Computed values

Crystal  Symmetry  Case  Theory  Volume [Å3/atom]  measured
Hf₂Ta₂Al₃  P6/mmm  -  HISS  17.6  -
Na₂GeBr₂Cl₂  Cmmm  +3% uniaxial strain along [010]  rev-vdW-DF2  27.2  -
Pb₄SnSe₂Te₃  R3m  -  PET-OMAD-S (machine-learned potential)  30.9  -
ordered Rb₀.₅K₀.₅AuSe₀.₅S₀.₅  Amm2  +1% biaxial strain in the (001) plane  r2SCAN+SOC  30.7  -
MnRh₂Al₃  P4/mmm  -  PBEsol  12.9  -
ordered CdS₀.₂₅Se₀.₇₅  R3m  -  PBEsol  27.2  -
SnHfO₃  P2₁/m  -  PBEsol  14.3  -
CoPd₂In₂  P3m1  -  optPBE-vdW  18.5  -
As2GeO5  Cmc21  -  MACE-MPA-0 (machine-learned potential)  16.3  -
MgZrCo4  F-43m  -  PBEsol  12.8  -
Hf₃Si₅  P6̄2m  -  vdW-DF-C09  16.3  -
ordered Sc₀.₅Al₀.₅N  P4/mmm  at 4.5 GPa  vdW-DF3-opt1  9.8  -
TaRhSn  F4̄3m  -  LDA  18.7  -
BeCd₂ZnTe₄  I4̄  -  PET-MAD-S 1.6 (machine-learned potential)  29.8  -
In₃Ga₂Al₂N₇  I4̄m2  -  vdW-DF3-opt1  12.8  -
BaTeF₆  Fm3̄m  -  SevenNet-0 (machine-learned potential)  26.0  BaTeF6 (Fdd2): volume = 16.11 Å³/atom (diffraction)